Calculated properties

Formula; Symmetry; Case; expt.; Method; Remark; Theoretical lowest direct band-gap energy E_dir [eV]
ZrPtSSe3; P3m1; -; -; DFT (LDA); doubtful: the gap is so narrow that the bands may be crossed or inverted; 0.734
alpha-quartz SiO2; P3221; -; SiO2 (P42/mnm): optical gap 8.75 eV (single crystal, 290 K, optical absorption threshold); hybrid DFT (HSE06); -; 7.969
CdHg2Zn2Te5; R3m; on the lattice of MgHg2Zn2Te5; -; r2SCAN+D3(BJ); -; 0.547
Ba3P2O2Se6; P-3m1; (0001) in-plane biaxial strain of -0.75%; -; hybrid DFT (HSE06); -; 1.942
rock salt MgSe; Fm-3m; uniaxial [111] strain of -4.5%; unstrained MgSe (zincblende, F-43m): band gap 4.0 eV; DFT-PBEsol; -; 2.254
MgCd3S2Se2; R3m; at 6 GPa; -; DFT (r2SCAN); -; 1.508
BeZnSeTe; R3m; -; -; hybrid DFT (HSE06); -; 2.422
yttrium tungsten nitride YWN3; Pm; (001) in-plane biaxial strain of +1.2%; -; B1WC; -; 2.037